DFT results

Crystal; Space group; Case; Theory; Volume [Å³/atom]; experiment
Hf₃TaC₂N₂; R3̄m; -; r²SCAN; 11.6; -
NbRu2Ni; P4/mmm; -; r²SCAN; 13.7; -
Mn₃CoFe₆Ni₆; I4mm; ε_[001] = +3%, uniaxial; MACE-MPA-0 (machine-learned potential); 11.7; -
ordered Ni₂Ge₀.₅Si₀.₅; P4/mmm; -; r²SCAN; 12.7; -
LaScAl₂O₆; Imm2; -0.8% equibiaxial strain in (001); MACE-MPA-0 (machine-learned potential); 10.4; -
Hf₃SSe₂Te₃; P3m1; -; rev-vdW-DF2; 26.8; -
CSe₂; Cmce; -; BEEF-vdW; 37.3; -
Cs₂MgSnS₄; I4̄2m; -; r2SCAN-L; 29.8; -
rocksalt CdTe; Fm3̄m; -; SCAN; 27.9; CdTe (F-43m): volume = 34.01 Å³/atom (diffraction)
K₂AuCuSe₂; C2/m; -; DFT-LDA; 28.3; -
AlB2; P6/mmm; -; MS1; 8.7; -
Ge₃SeTe₂; P3̄m1; -; PET-OMAD-S (machine-learned potential); 24.2; -
W₂Cu₅Pt₇Au₂; I4̄2m; -; PET-OMat-S (machine-learned potential); 14.9; -
Rh₂Pd₃; R3̄m; ε_[11̄00] = -0.8%, uniaxial; r²SCAN; 14.4; -
Ba₂CoPtN; P4/mmm; at 2 gigapascals; HSE; 22.6; -
HfPd₂In; P4/mmm; -; r²SCAN; 17.7; -
BiNi2GaO6; R3; -3.6% biaxial strain in the (11-20) plane; MACE-MPA-0 (machine-learned potential); 10.8; -
Ti₂VMo₂; R3̄m; at 2 gigapascals; r²SCAN; 15.2; -
InAl₃NAs₃; Pmm2; -; GFN1-xTB (tight binding); 19.8; -
Ba₅Sb₂OSe; P4/mmm; -; r²SCAN; 37.3; -
Co₄Ni₄N; I4/mmm; ε_[001] = +2.4%, uniaxial; SevenNet-l3i5 (machine-learned potential); 10.5; -
HfSe; P63/mmc; -; PET-OMat-S (machine-learned potential); 19.3; -
SbS; P6₃mc; -; rVV10; 30.1; -
NbCo3Al2; P4/mmm; -; GGA-PBEsol; 12.0; -
SnSi₂O₆; C222; +2.4% equibiaxial strain in (001); rigid-ion Morse (force field); 17.0; -
CuMoF₆; R3̄; -; GGA-PBEsol; 13.2; -
Au₄Cu₃Li; I4/mmm; -; r²SCAN; 14.5; -
TiTa₂SiC₄; R3m; -; GGA-PBEsol; 10.1; -
ZrSeTe; I2₁2₁2₁; ε_[010] = +0.5%, uniaxial; PET-OMat-S (machine-learned potential); 38.0; -
AgAlSiTe₂Se₂; C2; C2 configuration, 100% heteroatomic pairs; GGA-PBEsol; 26.8; -
K2SnBrI3; I4mm; -; PET-OMat-S (machine-learned potential); 49.0; -
Rh₅RuAl₆; Cmmm; -; GGA-PBEsol; 13.1; -